DFT results

ordered Sn₀.₂₅Si₀.₇₅ in No. 156, (112̄0) facet, 4.0 Å film with H-terminated surfaces; HSE06; calculated minimum direct band gap: 3.888 eV
ordered Hf₀.₅Ti₀.₅AsBr in No. 6, 2D form, 2-layer; HSEsol; calculated minimum direct band gap: 1.117 eV
NbGaO₄ in No. 119; BLYP; calculated minimum direct band gap: 2.042 eV
Sb₂S₃ in No. 12; HSE06@PBE; calculated minimum direct band gap: 1.420 eV [measured: Sb2S3 (Pnma): smallest direct gap 1.72 eV (single crystal, optical absorption)]
alpha-CdSO4 in Pmn21, (100) surface, 16.4 Å film; r²SCAN+D4; calculated minimum direct band gap: 3.703 eV
orthorhombic MgGeN₂ in No. 33, (100) facet, 13.7-Å-thick slab; PBEsol; calculated minimum direct band gap: 1.492 eV [measured: MgGeN2 (Pna21): band gap 4.28 eV (film, optical transmittance)]
In3AlGa2S3Se3 in Cm; PBE+D3(BJ); calculated minimum direct band gap: 0.814 eV
rocksalt CaTe, (110) facet, 6.7-Å-thick slab; LAK; calculated minimum direct band gap: 1.189 eV
AlGa₂P₃ in No. 156; HSE06@PBE; calculated minimum direct band gap: 2.832 eV
rhombohedral MoS₂, 2D form, 1 layer thick; HSE06@PBE (remark: doubtful: the step to a band edge, which was taken from another method's bands, may not hold here); calculated minimum direct band gap: 2.439 eV
ordered ZnS₀.₈Se₀.₂ in No. 160, (112̄0) facet, 7.8-Å-thick slab; PBE; calculated minimum direct band gap: 2.274 eV
rocksalt YN, (001) facet, 22.1-Å-thick slab; SCAN; calculated minimum direct band gap: 0.560 eV [measured: bulk YN (Fm-3m): smallest direct gap 1.45 eV (powder, optical absorption edge)]
Mg₂BaP₂ in No. 164, (112̄0) facet, 13.2-Å-thick slab; PBE; calculated minimum direct band gap: 1.551 eV
ordered W₀.₅Mo₀.₅S₂ in No. 6, 2D form, 2-layer; HSE06@PBE; calculated minimum direct band gap: 2.230 eV [measured: bulk W0.5Mo0.5S2 (alloy, P63/mmc): smallest direct gap 1.86 eV (300 K, A exciton transition energy, exciton binding not added)]
rocksalt SnTe, (001) facet, 12.6-Å-thick slab; HSEsol; calculated minimum direct band gap: 0.583 eV [measured: bulk SnTe (Fm-3m): band gap 0.3 eV (0 K)]
ordered Mg₀.₅Cd₀.₅Se in No. 122, (110) facet, 8.5-Å-thick slab; PBE+D3; calculated minimum direct band gap: 2.092 eV